PBEsol predicts that ordered In0.75Al0.25P0.75As0.25 (No. 8) has an atomic volume of 24.6 Å^3/atom.
LAK gives SnGe2Si5 (P-42m) (+1% uniaxial strain along [001]) an atomic volume of 23.3 Å^3/atom.
LDA gives InGaB2P3Sb (No. 8) an atomic volume of 17.6 Å^3/atom.
r²SCAN predicts that MgCd2Be2Te5 (No. 119) has an atomic volume of 29.5 Å^3/atom.
HSE06 gives NbCoRuSi2 (I-4m2) an atomic volume of 13.6 Å^3/atom.
SCAN+rVV10 gives AgSbS (C2/m) (at 1.5 GPa) an atomic volume of 22.6 Å^3/atom.
EAM (force field) predicts that Au5Ag (No. 123) has an atomic volume of 16.9 Å^3/atom.
optB88-vdW gives Ir3Ga2Al (P4/mmm) an atomic volume of 14.4 Å^3/atom.
PET-OMat-S (machine-learned potential) predicts that Ag2Al7 (P-31m) has an atomic volume of 16.7 Å^3/atom.
r²SCAN gives RbAgS (No. 187) an atomic volume of 27.1 Å^3/atom.
LDA predicts that MgAgCl3 (P-31m) has an atomic volume of 21.0 Å^3/atom.
HSE12s predicts that Ca2AgCd (No. 225) has an atomic volume of 27.9 Å^3/atom.
r²SCAN gives Ag2PbSeTe2 (No. 36) an atomic volume of 32.7 Å^3/atom.
PBEsol predicts that ZrIrSi (Pnma) has an atomic volume of 15.8 Å^3/atom.
HSE12s predicts that Nb5Ir (P2/m) has an atomic volume of 17.0 Å^3/atom.
r2SCAN+D3(BJ) predicts that GeBiSe3 (P-31m) has an atomic volume of 28.0 Å^3/atom.
PET-MAD-S 1.6 (machine-learned potential) predicts that CaSbO2Cl (No. 11) (ε_biax = -1% in the (001) plane) has an atomic volume of 18.9 Å^3/atom.
HSE06 predicts that ordered Ba0.5Ca0.5N2 (No. 5) has an atomic volume of 15.7 Å^3/atom.
r²SCAN predicts that Au3Ag2 (No. 12) (pressure: 2 GPa) has an atomic volume of 17.2 Å^3/atom.
LDA predicts that CaH2CdO2Cl2 (P3m1) has an atomic volume of 14.5 Å^3/atom.
r2SCAN+D3(BJ)-ATM predicts that ordered Hf0.5Ti0.5SiO4 (No. 21) (under uniaxial strain of -1.5% in the [010] direction) has an atomic volume of 10.5 Å^3/atom.
HISS gives LaPd4Zn (No. 65) (ε_biax = -4.5% in the (100) plane) an atomic volume of 17.5 Å^3/atom.
PET-OMat-S (machine-learned potential) gives SnSi5C6 (No. 115) an atomic volume of 11.3 Å^3/atom.
r²SCAN predicts that Mg2PdO4 (No. 65) has an atomic volume of 10.8 Å^3/atom.
PBEsol gives Rb2NaRhI5Br (No. 8) an atomic volume of 39.1 Å^3/atom.
rVV10 predicts that Ga2S5 (C2/m) has an atomic volume of 22.0 Å^3/atom.
SOGGA11 gives V3Zn6Al2Ga (No. 12) (ε_biax = -0.75% in the (001) plane) an atomic volume of 14.8 Å^3/atom.
HSE06 predicts that Ca4N2ClI (R-3m) (+2.4% biaxial strain in the (11-20) plane) has an atomic volume of 21.7 Å^3/atom.
LDA predicts that cadmium metasilicate (CdSiO3) (No. 148) has an atomic volume of 10.1 Å^3/atom. In experiments on CdSiO3 (P21/c), the volume is 12.62 Å³/atom (293 K, diffraction).
r²SCAN predicts that BeInAlTeSe3 (No. 1) (pressure: 6 GPa) has an atomic volume of 23.3 Å^3/atom.
PBEsol gives Ga5Sb3Te3 (No. 25) an atomic volume of 29.8 Å^3/atom.
N12 gives Be4Se3O (No. 215) (under uniaxial strain of -2% in the [110] direction) an atomic volume of 13.4 Å^3/atom.